Calculated properties

Formula, Symmetry, Case, Theory, Result, experiment
β-tellurium dioxide, "Pbca, orthorhombic", -, HSE, theoretical energy band gap 3.29 eV, optical gap 3.7 eV (optical absorption)
hexagonal molybdenum monoarsenide, "P-6m2, hexagonal", -, GGA-PBEsol, logarithmically averaged phonon energy ħω_log 21.0 meV; electron–phonon coupling constant times mean square phonon energy 151 meV², -
trigonal Ba₂Pt₄Sb₂S, "P-3m1, trigonal", -, GGA-PBEsol, net magnetic moment μ 0.00 Bohr magnetons per atom, -
Pd2CuGa, I4/mmm, -, GGA-PBEsol, theoretical energy band gap 0.00 eV, -
TlHf2N3, R-3m, -, r2SCAN+rVV10, ρ_calc 11.37 g/cc; decomposition energy (negative if stable) 152 meV/atom; E_coh 6.38 eV per atom; N(EF) 0.10 per eV per atom, -
rhombohedral LiDyIn₂Cl₆, "R3, rhombohedral", -, r²SCAN, formation energy -1.86 eV per atom, -
trigonal RbNa₂Sc(BO₃)₂, "P-3m1, trigonal", -, BEEF-vdW, net magnetic moment μ 0.00 Bohr magnetons per atom, -
SbI3Cl8, P-1, -, r²SCAN, optical dielectric constant 4.01, -
orthorhombic MgPtGa, "Pnma, orthorhombic", -, r²SCAN, net magnetic moment μ 0.00 Bohr magnetons per atom, -
AuSiP, R3m, -, r2SCAN+rVV10 with independent particles and HSE06's gap, ε∞ (IPA) 11.97; polarization anisotropy of the absorption onset 0.03 eV; maximum theoretical power conversion efficiency (PCE) of a solar absorber layer 500 nm thick 26.0 %; linear absorption coefficient at a wavelength of 589 nm 16.18 per μm, -
rhombohedral Li₂TiWO₆, "R3, rhombohedral", -, GGA-PBEsol, ρ_calc 5.69 g/cc, -
monoclinic CaMn₂AsP, "P2₁/m, monoclinic", -, HSE, theoretical energy band gap 0.78 eV, -
orthorhombic CuGa₅Ti₂O₁₂, "Pbam, orthorhombic", -, HSE, theoretical minimum direct energy gap 2.92 eV, -
cubic cesium heptafluoroxenate, "P2₁3, cubic", -, "r2SCAN, for one domain at 0 K", absolute value of the piezoelectric charge constant d33 along the c axis 0.0 pC/N, -
orthorhombic Na₃InSiO₅, "Pna2₁, orthorhombic", gap: G0W0, the Bethe-Salpeter equation (on r2SCAN's bands), BSE binding energy of the lowest singlet exciton 0.788 eV; energy of the first bright exciton relative to the lowest singlet exciton 546 meV; offset above S1 of the lowest singlet exciton that is not optically dark 0.000 meV; ΔEST 52.7 meV, -
monoclinic ScTaS₄, "P2/c, monoclinic", -, r2SCAN+rVV10, volume per atom 21.3 Å³/atom, -
orthorhombic CaCu₂, "Imma, orthorhombic", -, r²SCAN, "root-mean-square band velocity at EF 7.18 10⁵ m/s; ħω_p,max − ħω_p,min (r²SCAN) 1.05 eV", -
CsNbN2, I-42d, -, the Bethe-Salpeter equation (on r2SCAN's bands), BSE binding energy of the lowest singlet exciton 0.150 eV; energy of the first bright exciton relative to the lowest singlet exciton 0.000 meV; offset above S1 of the lowest singlet exciton that is not optically dark 0.000 meV; total oscillator strength of the lowest bright exciton 1.37 per nm³; polarization-maximized oscillator strength of the lowest bright excitonic transition 2.1 per nm³; ΔEST 17.6 meV, -
CsSb4O6Cl, P6/mmm, -, HSE, theoretical energy band gap 3.93 eV, -
monoclinic Mg₁₅H₂₂F₈, "C2/m, monoclinic", -, HSE, net magnetic moment μ 0.00 Bohr magnetons per atom, -
monoclinic NbSe₂Br₂, "C2/m, monoclinic", -, r2SCAN+D4, volume per atom 26.2 Å³/atom, "volume 25.58 Å³/atom (293 K, diffraction)"
orthorhombic Sr₃Tl₂Ge, "Cmcm, orthorhombic", -, r2SCAN+rVV10, ρ_calc 6.24 g/cc; decomposition energy (negative if stable) 25 meV/atom; E_coh 3.01 eV per atom; N(EF) 0.31 per eV per atom, -
monoclinic Zn₁₄As₂S₁₇, "Cm, monoclinic", -, r2SCAN+rVV10, volume per atom 20.3 Å³/atom, -
orthorhombic lithium thioantimonate, "Pmn2₁, orthorhombic", -, r2SCAN+rVV10, volume per atom 21.5 Å³/atom, -
rhombohedral NaCuCl₂, "R-3m, rhombohedral", -, r²SCAN, theoretical minimum direct energy gap 3.38 eV, -
triclinic NbSe₂S₂, "P-1, triclinic", -, r2SCAN+rVV10, net magnetic moment μ 0.00 Bohr magnetons per atom, -
trigonal ScIrH₃, "P-3m1, trigonal", element: H, "PET-OMat, harmonic (on a structure that the potential relaxed and DFT didn't)", "lowest Γ-point optical phonon frequency from a machine-learned potential (negative if imaginary) 103 1/cm; MLIP highest zone-center phonon frequency without the non-analytical correction 1898 1/cm; phonon ω_min over cell-doubling q (ML potential, < 0 if imaginary) 64 1/cm; imaginary soft-mode frequency from an ML potential (most negative value, 0 if none) 0 1/cm; maximum phonon frequency (machine-learning potential) 1898 1/cm; average phonon frequency from a machine-learning interatomic potential 702 1/cm", -
tetragonal ordered Zr₀.₅Ti₀.₅N, "P4/mmm, tetragonal", -, GGA-PBEsol, ρ_calc 6.49 g/cc; N(EF) 0.40 per eV per atom, -
cubic Lu₂PtHg, "Fm-3m, cubic", -, r²SCAN, ρ_calc 14.39 g/cc; decomposition energy (negative if stable) 47 meV/atom; E_coh 4.60 eV per atom; N(EF) 0.44 per eV per atom, -
Mg2TiO4, P4122, -, r²SCAN, volume per atom 10.7 Å³/atom, -
trigonal NaSrLaBr₆, "P3, trigonal", -, G0W0@r2SCAN, theoretical difference between the direct and fundamental G0W0 band gaps without excitonic effects 0.07 eV, -
PtP2H2, Pbca, -, r2SCAN+rVV10, volume per atom 13.3 Å³/atom, -